HSE06@PBE predicts that the (1 0 0) surface plane of alpha-cristobalite silica (7.6 Å thick) has an E_vac − E_CBM of 1.8 eV. Experimentally, SiO2 (amorphous) has an electron affinity of 0.9 eV (298 K).

PBE predicts that the (11-20) surface plane of ZrHfN2 in P-6m2 (6.3 Å thick) has a nearest-neighbor distance averaged over all atoms of 2.138 Å, a film thickness (nucleus to nucleus) of 4.741 Å and a smallest interatomic separation of 2.065 Å.

WC predicts that PbBaSSe in R3m (remark: doubtful: it includes the strain energy of another functional's geometry) has an E_form of -1.4 eV atom⁻¹.

r²SCAN predicts that a neutral Cd vacancy in CdZn2O3 in Cmc21 (24-atom cell, from the pure elements) has a ΔE_f of 5.0 eV.

r²SCAN predicts that In5Ag4Sn3 in Cm has a near-Fermi-level density of states (DOS, window half-width ≈ 0.4 eV) of 0.366 states/eV per atom.

LDA predicts that Pb substituting for Al in Ga3AlP2As2 in P1 (1 in 4) (remark: doubtful) has a total spin moment per cell of 0.453 μ_B and a largest local spin magnetic moment μ_spin of 0.087 μ_B.

PBEsol predicts that a neutral S-on-In antisite defect in SnInCo3S2 in R-3m (28-atom simulation cell) (remark: doubtful: the moment doesn't fit the electron count, so bands are partly filled on this k-mesh) has a total spin moment per cell of 1.899 μ_B and a largest local spin magnetic moment μ_spin of 0.173 μ_B.

PBE predicts that the (0 1 0) surface plane of Bi4PO4Cl in C2/m (5.8 Å thick) has a nearest-neighbor distance averaged over all atoms of 2.320 Å, a film thickness (nucleus to nucleus) of 4.117 Å and a smallest interatomic separation of 2.132 Å.

PBE gives the (0 1 0) surface plane of ZnMgO2 in Pmc21 (17.0 Å thick) a surface energy of 0.9 J m-2.

HSE06@PBE gives Cs2PbCdBr6 in P4/mmm a calculated band gap of 2.1 eV.

MACE-MPA-0 (machine-learned potential) predicts that InAlSc8N10 in P-1 has an atomic volume of 11 Å3/atom.

LDA predicts that the (11-20) surface plane of HgCdAsI in R3m (6.7 Å thick) has an E_vac − E_CBM of 4.0 eV.

LDA gives a Hf dopant on an Y site (site 2 of 2) in NbTaY2O8 in C2 (1 out of 4) (remark: doubtful: it includes the strain energy of another functional's geometry) an energy of substitution of 1.9 eV.

r²SCAN gives a neutral missing O atom (site 1 of 6) in ZrHf3O8 in Amm2 (24-atom host supercell, chemical potentials taken from the elemental phases) a ΔE_f of 6.5 eV.

PBEsol predicts that a film, in (010) orientation, of GaLi2 (film thickness ~9 Å) (remark: doubtful) has a near-Fermi-level density of states (DOS, window half-width ≈ 0.2 eV) of 0.442 states/eV per atom.

PBEsol predicts that the (001) surface of CrB in Cmcm (5.8 Å film) has a near-Fermi-level density of states (DOS, window half-width ≈ 0.2 eV) of 0.766 states/eV per atom, a spin polarization near the Fermi level of 25.67 % and a largest local spin magnetic moment μ_spin of 1.202 μ_B.

r²SCAN gives SnZr2Sr3O9 in Cmmm (remark: doubtful) a direction-averaged hole mass m_h (harmonic mean) of 1.227 m_0.

PBE+D3(BJ) predicts that a two-dimensional crystal of Mo3SSe5 in Cm (number of layers: 1) has a nearest-neighbor distance averaged over all atoms of 2.485 Å, a geometric thickness (center to center of the outermost atoms) of 3.414 Å, a unit-cell parameter a of 3.261 Å and a lattice constant b of 16.93 Å.

r2SCAN+D3(BJ) predicts that a neutral missing Se atom (site 2 of 7) in MoW3SSe7 in P3m1 (36-atom simulation cell) has a calculated widest gap in the density of states around E_F of 0.634 eV and a calculated ε(lowest unoccupied) − ε(highest occupied) of 0.634 eV.

PBE0@PBE gives a two-dimensional crystal of rhombohedral tungsten disulfide (2-layer stack) a calculated band gap of 2.6 eV. Experiment gives WS2 (R3m) an optical gap of 2.0 eV (nanostructure, 1 layer, 295 K, photoluminescence).

r²SCAN gives a neutral S-on-Te antisite defect in Mg4SSe2Te in Cm (32-atom simulation cell) an average outward movement of the atoms coordinating the defect site of -0.255 Å and a greatest distance moved by any host atom of 0.270 Å.

SCAN gives the (1 0 0) surface plane of D022-Ga3Ti in I4/mmm (9.5 Å thick) a work function of 4.5 eV.

PBEsol predicts that a neutral missing Hf atom (8-fold site) in TiHf3O8 in I-42m (24-atom simulation cell) (remark: doubtful: the moment doesn't fit the electron count, so bands are partly filled on this k-mesh) has a total spin moment per cell of 2.749 μ_B and a largest local spin magnetic moment μ_spin of 0.452 μ_B.

PBE gives a Si dopant on an In site (4-fold site) in In2CS in R3m (1 out of 26) a calculated ε(lowest unoccupied) − ε(highest occupied) of 0.000 eV and a calculated widest gap in the density of states around E_F of 0.309 eV.